According to r2SCAN meta-GGA, Ba2SrS3 in Immm has a V/N of 31.3 Å³ per atom.
According to r2SCAN meta-GGA, KNa2P in Pmmn has an electron band mass of 0.15 m_0.
At the OFR2 level, Ti4Si3GeSe4 in I-42m shows a V/N of 16.2 Å³ per atom.
At the r²SCAN+D3(BJ) level, InCl2Br in C2/m (sheared by +4.5% between the [010] and [001] axes) (remark: without LO-TO splitting) shows a top zone-centre optical mode of 283 cm-1.
At the HSE06 hybrid DFT level, PdCu4Sb in F-43m (at a pressure of 4 GPa) (remark: without LO-TO splitting) shows a top zone-centre optical mode of 332 cm-1.
According to r2SCAN meta-GGA, Rb5AgO2Te in P4/mmm has a theoretical Eg of 1.55 eV.
At the r2SCAN meta-GGA level, ordered Cs0.75Rb0.25Br in Cmmm (uniaxially strained by +1% along [001]) (remark: without LO-TO splitting) shows a top zone-centre optical mode of 87 cm-1.
At the DFT (PBEsol) level, Ca2SnTe2Se in C2/m (remark: doubtful: it relaxed to a cell whose proportions differ from the given one's by over 8%) shows a formation energy per atom of -1.25 eV atom⁻¹.
At the r2SCAN meta-GGA level, Ru2Al3 in I4/mmm shows a frequency of the lowest Γ-point optical mode (negative values denote imaginary frequencies) of 148.4 cm-1.
According to r2SCAN meta-GGA, TiNbWAl in I4/mmm has a formation energy per atom of -0.25 eV atom⁻¹.
According to r2SCAN meta-GGA, SrPdZn2In in Imm2 has a density of states within about 0.2 eV of the Fermi energy of 0.508 states/eV per atom, a ħω_p (directional average) of 5.556 eV and a ⟨ρλ⟩ (orientational average) of 12.22 10⁻¹⁶ Ω m².
At the rVV10 level, W2SeS2Te in Cm (uniaxially strained by -0.5% along [001]) shows an elastic strain energy of 0.283 meV per atom and an axial stress under uniaxial loading (tensile positive) of -0.854 GPa.
According to r2SCAN meta-GGA, AlB2N2P in I-4m2 (at a pressure of 5 GPa) has a theoretical Eg of 1.36 eV.
According to HSE06 hybrid DFT, Mg6Se5O in P31m has a theoretical Eg of 3.04 eV.
In experiments on unstrained K2S2O5 (P21/m), the volume is 17.50 Å³/atom (diffraction). According to PET-MAD-S 1.6+D3(BJ) (machine-learned potential), K2S2O5 in P21/m (biaxially strained by -1.5% in the (001) plane) has a V/N of 16.7 Å³ per atom.
At the N12-SX level, Ba3Sr3As2PBr3 in Cm (biaxially strained by +2.4% in the (010) plane) shows a theoretical Eg of 2.05 eV.